Simulation summary

Cu2HfTe3 in P21/m by rVV10 (remark: without LO-TO splitting) -> maximum zone-center phonon frequency (no LO-TO splitting) 196 cm^-1
Zn7Cu in Fmmm by MACE-MPA-0 (machine-learned potential) (remark: without LO-TO splitting) -> maximum zone-center phonon frequency (no LO-TO splitting) 156 cm^-1
tetragonal AuGaTe2 in I-42d, No. 122 by PET-OMAD-S+D3(BJ) (machine-learned potential) (remark: without LO-TO splitting) -> maximum zone-center phonon frequency (no LO-TO splitting) 207 cm^-1
orthorhombic CO2 in Pbcn, No. 60, at p = 4.5 GPa by r2SCAN+D3(BJ) (remark: without LO-TO splitting) -> maximum zone-center phonon frequency (no LO-TO splitting) 2425 cm^-1 [experiment: CO2 (alpha-CO2 (cubic), Pa-3): highest zone-centre phonon = 2344 cm⁻¹ (film, 65 K, infrared transmission spectroscopy)]
trigonal GaGePSe in P3m1, No. 156 by PET-OMat-S+D3(BJ) (machine-learned potential) (remark: without LO-TO splitting) -> maximum zone-center phonon frequency (no LO-TO splitting) 360 cm^-1
Cu3AuLi6 in C2 by SevenNet-l3i5 (machine-learned potential) (remark: without LO-TO splitting) -> maximum zone-center phonon frequency (no LO-TO splitting) 443 cm^-1
orthorhombic Cs3O4Sb in Imm2, No. 44 by MACE-MPA-0+D3(BJ) (machine-learned potential) (remark: without LO-TO splitting) -> maximum zone-center phonon frequency (no LO-TO splitting) 706 cm^-1
Pb2AlNbO6 in Fm-3m by SevenNet-l3i5 (machine-learned potential) (remark: without LO-TO splitting) -> maximum zone-center phonon frequency (no LO-TO splitting) 782 cm^-1